Calculated properties

- sodium chloride (P63/mmc), starting from the wurtzite structure: DFT (r2SCAN) (remark: doubtful: it includes the strain energy of another functional's geometry) ΔE relative to the B1 phase 58.92 meV atom⁻¹
- 2H-SiC (P63mc), -0.5% uniaxial strain along [0001]: PET-OMAD-S (machine-learned potential) volume 10.3 Å^3/atom; vs measured: unstrained SiC (P63mc): volume 10.34 Å³/atom (diffraction)